According to GGA-PBE, Ba3BAsO3 (P63/mmc) has a volume of 23 Å3/atom. When Ba3BAsO3 (P63/mmc) is measured, the volume is 22.50 Å³/atom (diffraction).
At the GGA-PBEsol level, Cu2ZnSnO4 (P-3m1) ((0001)-plane biaxial strain: -2.4%) shows a volume of 13 Å3/atom.
At the r²SCAN level, La-123 (La-123) ((001)-plane biaxial strain: -2%) shows a density of electronic states g(E) within roughly 0.4 eV on either side of the Fermi level of 0.294 states/eV per atom and a ⟨σ∥⟩ (tension positive) of -6.095 GPa.
According to r²SCAN, Mg2SSe (P4/mmm) (under uniaxial strain of -1.5% in the [110] direction) (remark: without LO-TO splitting) has a highest phonon wavenumber at q = 0 (without LO–TO splitting) of 270 cm^-1.
At the AM05 level, HfZrTi2O8 (P-4m2) shows a calculated lowest direct bandgap of 2.441 eV.
According to r²SCAN, In3GaN4 (P3m1) has a compression modulus of 149 GPa.
According to HSE06@PBE, aluminum nitride (P-6m2) has a calculated energy gap of 2.9 eV. Experimentally, AlN (adamantine, P63mc) has a band gap of 6.2 eV (300 K).
According to revPBE, rock-salt zinc selenide has a volume of 20 Å3/atom. Experiment gives ZnSe (F-43m) a volume of 22.55 Å³/atom (diffraction).